Simulation summary

We ran SevenNet-l3i5 (machine-learned potential) on Sc4InSiC2 (space group P-6m2) and found that its average volume per atom is 17.4 Å³/atom.
We ran r²SCAN on Ba3Lu4O9 (space group R32, rhombohedral) and found that its average volume per atom is 16.2 Å³/atom. As measured, Ba3Lu4O9 (R3) has a volume of 16.24 Å³/atom (diffraction).
We ran PBEsol on YCo3NiSn (space group P2/m, monoclinic) and found that its average volume per atom is 14.7 Å³/atom.
We ran r2SCAN+rVV10 on ZrMoSe3Te (space group P3m1, trigonal) (under 4 GPa pressure) and found that its average volume per atom is 22.1 Å³/atom.
When Ta5Mo (space group P-1, triclinic) is calculated with HISS, the average volume per atom is 17.7 Å³/atom.
We ran LAK on GaBNP (space group P3m1, trigonal) and found that its average volume per atom is 12.1 Å³/atom.
We ran HSE06 on SrMgAuGa (space group R3m, rhombohedral) and found that its average volume per atom is 26.0 Å³/atom.
We ran PBEsol on Al4PAs3 (space group R3m, rhombohedral) (under 6 GPa pressure) and found that its average volume per atom is 20.8 Å³/atom.
We ran SCAN+rVV10 on Zr2Co (space group I4/mcm) and found that its average volume per atom is 18.1 Å³/atom. Experiment gives it a volume of 18.62 Å³/atom (diffraction).
When Sn3Ge3Si4 (space group R3m, rhombohedral) is calculated with PBEsol, the average volume per atom is 24.9 Å³/atom.
When Ge7Sb (space group R3m, rhombohedral) is calculated with r²SCAN, the average volume per atom is 20.6 Å³/atom.
We ran SevenNet-l3i5 (machine-learned potential) on CsKBe2Br6 (space group Cm, monoclinic) (ε_biax = +1.5% in the (100) plane) and found that its average volume per atom is 36.1 Å³/atom.
We ran r²SCAN on HfMoSn2S8 (space group C2/m, monoclinic) (under 2 GPa pressure) and found that its average volume per atom is 22.1 Å³/atom.
We ran MACE-MPA-0 (machine-learned potential) on BaSrCa2Sb2O (space group I4mm) and found that its average volume per atom is 29.5 Å³/atom.
We ran TM on MgCd5S2Te4 (space group P3m1, trigonal) (under 6 GPa pressure) and found that its average volume per atom is 27.8 Å³/atom.
We ran SevenNet-0 (machine-learned potential) on Ta4CO3 (space group Pm-3m, cubic) and found that its average volume per atom is 11.6 Å³/atom.